First-principles data

HSE run on orthorhombic Ag₃Sn, +1.5% shear strain between [010] and [001] finished: calculated electronic band gap = 0.00 eV; vs observed: unstrained Ag3Sn (Pmmn): band gap = 0 eV (a metal, no gap)
optB88-vdW run on KLaNb₂O₆ (C2/m, No. 12) finished: calculated electronic band gap = 0.00 eV
rMS-RPBEl run on SrCuO₂ (Cmcm, No. 63), -3.6% uniaxial strain along [001] finished: calculated electronic band gap = 0.00 eV; vs observed: SrCuO2 (Cmcm): optical gap = 1.42 eV (roughly, for light polarised along the Cu–O chains, at 300 K, by optical absorption and photoreflectance, on a single crystal)
GLLB-SC run on SnGe₃O₈ (C2/m, No. 12), +2% uniaxial strain along [100] finished: calculated electronic band gap = 3.18 eV
r²SCAN run on WCo₅ (Cmmm, No. 65), on the lattice of MnCo5 finished: calculated electronic band gap = 0.00 eV
GGA-PBEsol run on Ta2V4FeIr (Pm) finished: calculated electronic band gap = 0.00 eV
r²SCAN run on AgSeO2F (P21/m) finished: calculated electronic band gap = 2.45 eV
HSE run on TiNb₃Ga₄ (Pmm2, No. 25), +1% biaxial strain in the (001) plane finished: calculated electronic band gap = 0.00 eV